cuprous iodide (CuI) in P3m1 / PBE+D3(BJ) / volume: 25.3 Å³/atom; vs measured: CuI (F-43m): volume = 29.08 Å³/atom (diffraction)
ordered Ge0.5Si2.5N4 in I-4, under biaxial strain of +4.5% in the (100) plane / DFT-LDA / calculated band gap: 3.16 eV
Mn5Si3 in P6_3/mcm, uniaxial strain ε = +1% along [11-20] / MACE-MPA-0 (machine-learned potential) / energy relative to the unstrained cell: 0.850 meV/atom / uniaxial stress, positive in tension: 2.257 GPa
F6IrLi in R-3 / rSCAN / calculated band gap: 0.00 eV